Computed values

When orthorhombic FeNi2Pt (Pmmm) is calculated with GGA-PBEsol, the net magnetic moment is 1.07 μB per atom.
When orthorhombic Rb2Ni3S4 (Fmmm) is calculated with HSE, the theoretical band gap is 2.27 eV.
When hexagonal Mg14AlSb (P-6m2) ((10-10) in-plane biaxial strain of -2.4%) is calculated with SevenNet-l3i5 (machine-learned potential), the energy relative to the unstrained cell is 3.448 meV/atom and the mean in-plane stress, positive in tension is -1.048 GPa.
When GeSi2 (Imm2) is calculated with PET-OMAD-S (machine-learned potential), the volume is 20.8 Å³ per atom.
We ran r²SCAN on monoclinic Al2GeSiO7 (Cm) (under biaxial strain of +1% in the (001) plane, other dimensions fixed) and found that its mean electron effective mass is 0.45 electron masses.
When TaMo3 (P2/m) is calculated with SCAN, the theoretical band gap is 0.00 eV.
In the lab, Gd2O3 (Ia-3) shows a formation enthalpy of -433.9 kcal/mol (298 K, combustion calorimetry). We ran GGA-PBE on monoclinic Gd2O3 (C2/m) and found that its formation energy is -3.44 eV per atom.
When cubic K3Bi (Fm-3m) is calculated with GGA-PBEsol, the theoretical smallest direct gap is 0.255 eV.
We ran DFT-LDA on rhombohedral MgZn4S4Se (R3m) (uniaxial ε_[1-100] = +1.5%, ε⊥ = 0) and found that its mean electron effective mass is 0.16 electron masses.
When InGa3Se2S2 (P3m1) (at 2 GPa) is calculated with PBE+D3(BJ), the mean electron effective mass is 0.14 electron masses.
Experiment gives unstrained PbS0.5Se0.5 (alloy, Fm-3m) a band gap of 0.33 eV (300 K). When monoclinic Pb2SSe (C2/m) ((001) in-plane biaxial strain of +2%) is calculated with GGA-PBE (remark: doubtful: the gap is so narrow that the bands may be crossed or inverted), the theoretical band gap is 0.12 eV.
We ran GGA-PBEsol on trigonal Zn3PSb (P3m1) (2 GPa) and found that its density of states within about 0.2 eV of the Fermi level is 0.290 states/eV per atom.
When rhombohedral ScSbCo2O6 (R3) is calculated with PBE+U, the net magnetic moment is 0.00 μB per atom.
When tetragonal KBiF6 (P4_2/mcm) (8 GPa) is calculated with HSE06@PBE, the theoretical smallest direct gap is 5.274 eV.
We ran GGA-PBEsol on NbSiC2 (P63mc) (at 20 GPa) and found that its change in volume is -8.110 %.
We ran WC on cubic BaSrTi2O6 (Fm-3m) and found that its volume is 12.2 Å³ per atom.